DFT results

[r2SCAN+U] SrNi2(PO4)2 [P-1, triclinic]: V/N = 11.6 Å³/atom; vs observed: volume = 11.50 Å³/atom (diffraction)
[r²SCAN] Ho2CdGe2 [P4/mbm, tetragonal]: V/N = 21.8 Å³/atom